Sn<sub>3</sub>S<sub>5</sub>Se (space group #157)
functional: r²SCAN+D3(BJ)-ATM+SOC
CBM effective mass: 0.45 m₀

ZrNH(110) surface (space group #216), thickness t = 3.5 Å
functional: DFT (PBEsol)
surface energy per unit area: 1.21 J/m²

Mg<sub>4</sub>IrCu<sub>2</sub>(0001) surface (space group #166), thickness t = 21.1 Å
functional: HSE06 hybrid DFT
E<sub>vac</sub> − E<sub>F</sub>: 3.40 eV

NiAu<sub>8</sub>(001) surface (space group #139), thickness t = 8.0 Å
functional: mBEEF
E<sub>vac</sub> − E<sub>F</sub>: 5.18 eV

chalcopyrite MgSiAs<sub>2</sub> (space group #122)
functional: r²SCAN+D3(BJ)-ATM
calculated widest DOS gap near the Fermi level E<sub>F</sub>: 1.526 eV
calculated ε(lowest unoccupied) − ε(highest occupied): 1.526 eV
lab value: band gap = 1.83 eV

ZnCd5B2P2O14 (space group P1)
functional: SevenNet-l3i5 (machine-learned potential)
mixing energy relative to Zn<sub>3</sub>BPO<sub>7</sub> and Cd<sub>3</sub>BPO<sub>7</sub> in the Cm structure: 8.225 meV atom⁻¹

Ti<sub>2</sub>WIn (space group #123), neutral W-on-In antisite defect, 32-atom host supercell
functional: HSE06 hybrid DFT
near-Fermi-level density of states (DOS, window half-width ≈ 0.4 eV): 0.481 states/eV per atom

Ga<sub>4</sub>Al<sub>2</sub>N<sub>5</sub>As (space group #156)
functional: DFT (PBEsol)
near-Fermi-level density of states (DOS, window half-width ≈ 0.4 eV): 0.124 states/eV per atom

LiRuO<sub>3</sub> (space group #161)
functional: DFT (PBEsol)
average volume per atom: 9.4 Å³/atom

rhombohedral BaBiO<sub>3</sub>, Ir atom occupying a Bi lattice site (site 2 of 2), 1/8 substitution
functional: r2SCAN meta-GGA
cell spin magnetic moment: 2 Bohr magnetons
highest spin magnetic moment among all atomic sites: 1.032 Bohr magnetons

delta-Pd<sub>2</sub>Al<sub>3</sub>(10-10) surface, thickness t = 18.2 Å
functional: r²SCAN+rVV10
surface energy per unit area: 2.15 J/m²

Zr<sub>3</sub>SnN (space group #63), Al atom occupying a Sn lattice site, 1/6 substitution
functional: MACE-MPA-0 (machine-learned potential)
substitution energy E<sub>sub</sub>: 0.28 eV

ScCo<sub>4</sub>Al<sub>3</sub> (space group #123), neutral vacancy on the Al sublattice (site 3 of 3), pure-element reservoirs, 32-atom supercell
functional: DFT (PBEsol)
E<sub>form</sub>: 3.69 eV

Ta4WRu (space group P4/mmm), (110) surface, 4.5 Å film
functional: HSE06 hybrid DFT
E<sub>vac</sub> − E<sub>F</sub>: 4.53 eV

Sc<sub>2</sub>Ge<sub>2</sub>Se<sub>5</sub> (space group #8)
functional: HSE06 hybrid DFT
average volume per atom: 23.8 Å³/atom

Zr<sub>2</sub>PdAl<sub>3</sub>(10-10) surface (space group #194), thickness t = 4.6 Å
functional: DFT (PBEsol)
E<sub>vac</sub> − E<sub>F</sub>: 3.90 eV

Ni2PbPtO6 (space group R3), neutral Li interstitial, 40-atom cell, from the pure elements
functional: DFT (PBEsol)
E<sub>form</sub>: -2.00 eV

Sc<sub>3</sub>Pd<sub>2</sub>Zn<sub>3</sub>(10-10) surface (space group #189), thickness t = 11.9 Å
functional: HISS+SOC
E<sub>vac</sub> − E<sub>F</sub>: 3.44 eV

hexagonal Sb<sub>2</sub>Te (space group #164), Ag atom occupying a Sb lattice site (site 3 of 3), x_Ag = 16.7%
functional: r²SCAN+rVV10+SOC
near-Fermi-level density of states (DOS, window half-width ≈ 0.4 eV): 0.506 states/eV per atom

SrMn<sub>2</sub>C<sub>2</sub>(100) surface (space group #139), thickness t = 3.5 Å
functional: optPBE-vdW
remark: doubtful: it includes the strain energy of another functional's geometry
surface energy per unit area: 1.66 J/m²

Rb2O (space group R-3m), (11-20) surface, 6.3 Å film
functional: HSE06 hybrid DFT
remark: doubtful: the cells may differ in a second way, such as a distortion that only some of them made, so their differences needn't come from the stated change
calculated bandgap: 1.16 eV

SrMg2Zn2Ge2 (space group R-3m), In substituting for Ge, 1 in 8
functional: DFT (PBEsol)
near-Fermi-level density of states (DOS, window half-width ≈ 0.4 eV): 0.259 states/eV per atom

Ca<sub>2</sub>W<sub>2</sub>N<sub>5</sub> (space group #12)
functional: PET-MAD-S 1.6 (machine-learned potential)
VRH shear modulus G: 51.43 GPa
VRH Young's modulus: 136.2 GPa
Poisson's ratio (Voigt–Reuss–Hill average): 0.324
longitudinal wave velocity of the polycrystalline aggregate: 5.520 km s⁻¹
polycrystalline shear wave velocity: 2.815 km s⁻¹
Debye temperature from elastic wave velocities: 383.2 K

YCu<sub>2</sub>Si<sub>2</sub>, (100) film, t ≈ 8 Å, outermost Cu atoms replaced with Au
functional: OFR2
calculated bandgap: 0.00 eV

Li2SO4 (space group Cmcm), neutral S vacancy, 42-atom cell, from the pure elements
functional: HSE06 hybrid DFT
remark: doubtful: it includes the strain energy of another functional's geometry
E<sub>form</sub>: 9.46 eV

SnGe4 (space group C2/m)
functional: optB88-vdW
remark: doubtful
near-Fermi-level density of states (DOS, window half-width ≈ 0.4 eV): 0.134 states/eV per atom

MnFe<sub>3</sub>(0001) surface (space group #194), thickness t = 7.8 Å
functional: r2SCAN meta-GGA
near-Fermi-level density of states (DOS, window half-width ≈ 0.2 eV): 0.640 states/eV per atom
spin polarization near E<sub>F</sub>: -47.22 %
highest spin magnetic moment among all atomic sites: 4.103 Bohr magnetons

Ru<sub>3</sub>Ir (space group #187)
functional: DFT (PBEsol)
calculated bandgap: 0.00 eV

RhIn<sub>6</sub> (space group #123), Zn atom occupying an In lattice site (site 1 of 3), x_Zn = 4.17%
functional: r2SCAN meta-GGA
near-Fermi-level density of states (DOS, window half-width ≈ 0.4 eV): 0.409 states/eV per atom

Y<sub>3</sub>AgZn<sub>2</sub>(101) surface (space group #123), thickness t = 10.1 Å
functional: HISS
calculated bandgap: 0.00 eV

ThSi2-type YSi<sub>2</sub>, Bi atom occupying a Si lattice site, 1/20 substitution
functional: WC
near-Fermi-level density of states (DOS, window half-width ≈ 0.4 eV): 0.418 states/eV per atom

Nb<sub>3</sub>Co<sub>8</sub>Al (space group #156), neutral Co-on-Nb antisite defect (next to 1 Al, 12 Co and 3 Nb), 36-atom host supercell
functional: r2SCAN meta-GGA
near-Fermi-level density of states (DOS, window half-width ≈ 0.4 eV): 1.015 states/eV per atom
spin polarization near E<sub>F</sub>: -34.16 %
cell spin magnetic moment: 41.6 Bohr magnetons
highest spin magnetic moment among all atomic sites: 1.828 Bohr magnetons